First-principles data

compound & space group & functional & volume per atom [Å^3/atom] & measured \\
\hline
YRuCdH₆ & F4̄3m & DFT (r2SCAN) & 9 & - \\
LiH₂PO₄ (lithium dihydrogen phosphate) & Fdd2 & hybrid DFT (HSE06) & 11 & LiH2PO4 (Pna21): volume = 10.29 Å³/atom (diffraction) \\
BaThO₃ (barium thorate) & R3̄c & DFT (r2SCAN) & 18 & BaThO3 (Pm-3m): volume = 17.98 Å³/atom (diffraction) \\
Rb₅S₂Cl & P2₁/c & r²SCAN+rVV10 & 35 & - \\
cristobalite-type phosphorus oxynitride & I2₁2₁2₁ & optB86b-vdW & 12 & - \\
ReO₃Br & Cm & r²SCAN+rVV10 & 18 & - \\
SrGe₃As₂O₁₂ & P3̄ & hybrid DFT (HSE06) & 11 & - \\
Fe2CoB & I-4 & DFT (PBE) & 10 & - \\
TiBi & P4/nmm & DFT (PBE) & 26 & - \\
fluorite CdF2 & Fm-3m & DFT (r2SCAN) & 13 & volume = 13.03 Å³/atom (diffraction) \\
Na₄CuF₅ & R3̄m & r²SCAN+rVV10 & 13 & - \\
Al₂Te₃ (aluminum telluride) & Cc & r²SCAN+rVV10 & 32 & - \\
Sr₇LaAs₆ & R3 & DFT (PBE) & 30 & - \\
Cs₂InNbSe₄ & C2 & r²SCAN+rVV10 & 38 & - \\
LaOs₂B₂ & Fddd & DFT (PBE) & 16 & - \\
Ca(N₃)₂ (calcium azide) & P1̄ & DFT (r2SCAN) & 18 & - \\
CsGaS₃ & P2₁/c & r²SCAN+rVV10 & 28 & - \\
InF & P4/nmm & DFT (r2SCAN) & 20 & - \\
Ba2CoTaSe6 & P-3m1 & DFT (r2SCAN) & 26 & - \\
LuCo₃Cu₂ & P6/mmm & DFT (r2SCAN) & 14 & - \\
HgFeF₆ & P1̄ & DFT (r2SCAN) & 14 & - \\
NaAu₂ & P6₃/mmc & DFT (r2SCAN) & 20 & NaAu2 (Fd-3m): volume = 20.16 Å³/atom (diffraction) \\
Mn2BeB2 & P4/mbm & DFT (r2SCAN) & 8 & - \\
Cs₅S₂Cl & P2₁2₁2₁ & r²SCAN+rVV10 & 40 & - \\
Li₆Pr₂BC & C2/m & r²SCAN+rVV10 & 22 & - \\
Nb₃S₇ & P6̄ & DFT (r2SCAN) & 22 & - \\
Li₃CuSbO₅ & P1̄ & DFT (r2SCAN) & 10 & - \\
ZnGaAsTe & Pmm2 & r²SCAN+rVV10 & 25 & - \\
CsRbPa2S6 & P21/m & r²SCAN+rVV10 & 30 & - \\
BaZnSn2 & P4/nmm & DFT (r2SCAN) & 31 & - \\
Rb2AuI7 & I4/mmm & r²SCAN+rVV10 & 45 & - \\
LaCuW2O8 & P-1 & DFT (r2SCAN) & 14 & - \\